Simulation summary

| Formula | Symmetry | Case | Theory | Remark | Volume per atom [Å3/atom] | experimental value |
|---|---|---|---|---|---|---|
| ordered Ga₁.₅Al₀.₅O₃ | R3, rhombohedral | - | MACE-MPA-0+D3(BJ) (machine-learned potential) | - | 9 | - |
| Ge2Sn | P3m1 | -2.25% biaxial strain in the (0001) plane | GFN1-xTB (tight binding) | - | 26 | - |
| InAlPAs | R3m | +3% biaxial strain in the (0001) plane | DFT (PBEsol) | - | 25 | - |
| rocksalt TiN | Fm3̄m, cubic | pressure: 12 GPa | MEAM (force field) | - | 9 | TiN (Fm-3m) at ambient pressure: volume = 9.49 Å³/atom (diffraction) |
| ordered CdS₀.₅Te₀.₅ | Cm, monoclinic | - | PET-OMAD-S+D3(BJ) (machine-learned potential) | - | 28 | - |
| MnFeAu₂ intermetallic | Pmmm, orthorhombic | - | PET-OMat-S (machine-learned potential) | doubtful: it relaxed to a cell whose proportions differ from the given one's by over 8% | 16 | - |
| α-Bi | - | - | SevenNet-l3i5 (machine-learned potential) | - | 37 | volume = 35.38 Å³/atom (diffraction) |
| Ba₂LaAu₃O₇ (barium lanthanum gold oxide) | Pmmm, orthorhombic | - | DFT (PBEsol) | - | 16 | - |
| Sr2HfSnO6 | C2/m | at 4.5 GPa | optB88-vdW | - | 13 | - |
| fluorite-type SnO₂ | - | - | DFT (PBE) | - | 11 | SnO2 (P42/mnm): volume = 11.92 Å³/atom (diffraction) |
| Zr₄WC₅ (zirconium tungsten carbide) | R3̄m, rhombohedral | (0001)-plane biaxial strain: -1% | r2SCAN meta-GGA | - | 12 | - |
| Ti₂InC (titanium indium carbide) | P6₃/mmc, hexagonal | +1.5% uniaxial deformation along [112̄0] | DFT (PBEsol) | - | 15 | - |